Computed values

RS-DDH gives Ca3Ti2O7 (I4/mmm, #139) a theoretical lowest direct bandgap of 4.250 eV. When Ca3Ti2O7 (Cmc21) is measured, the band gap is 3.94 eV (single crystal, 300 K, optical absorption).
PBE0 predicts that GeSb2Se4 (R-3m) (-1.5% uniaxial strain along [0001]) has a theoretical lowest direct bandgap of 0.851 eV.
PBEsol0 predicts that Pb5HgSe3Te3 (P3m1, #156) has a theoretical lowest direct bandgap of 1.542 eV.
HSE06+D3(BJ) predicts that HfSn3S3Se5 (P3m1, #156) has a theoretical lowest direct bandgap of 1.490 eV, a harmonic average of the effective mass of holes over crystal directions of 0.570 mₑ, a VRH shear modulus G of 26.55 GPa, an E_Hill of 65.74 GPa, an elastic stiffness c11 of 132.7 GPa and an elastic stiffness c12 of 32.74 GPa.
B1WC predicts that ScGaAlN3 (Imm2, #44) (-3% biaxial strain in the (001) plane) has a theoretical lowest direct bandgap of 2.773 eV.
DFT (PBEsol) predicts that ZnHgSn2P3Sb (P1, #1) (remark: doubtful: the gap is so narrow that the bands may be crossed or inverted) has a theoretical lowest direct bandgap of 0.067 eV.
hybrid DFT (HSE06) gives KLaTi2O6 (C2/m, #12) (-1% uniaxial strain along [010]) a theoretical lowest direct bandgap of 5.140 eV.
hybrid DFT (HSE06) predicts that Sr2SnO2SeS (Cm) (-1% biaxial strain in the (100) plane) has a theoretical lowest direct bandgap of 3.160 eV.
MN12-SX predicts that HfSiC2 (P3m1, #156) (-1% uniaxial strain along [0001]) has a theoretical lowest direct bandgap of 2.309 eV.
DD-RSH-CAM predicts that LiTaIrIn (F-43m, #216) has a theoretical lowest direct bandgap of 1.715 eV.
HISS gives LiCd2InS4 (I-42m, #121) a theoretical lowest direct bandgap of 3.243 eV, a harmonic average of the effective mass of holes over crystal directions of 0.501 mₑ, a VRH shear modulus G of 19.41 GPa, an E_Hill of 51.71 GPa, an elastic stiffness c11 of 64.55 GPa and an elastic stiffness c12 of 42.09 GPa.
hybrid DFT (HSE06) predicts that B4PAsSb2 (I-42m) (+1.5% biaxial strain in the (001) plane) has a theoretical lowest direct bandgap of 1.327 eV.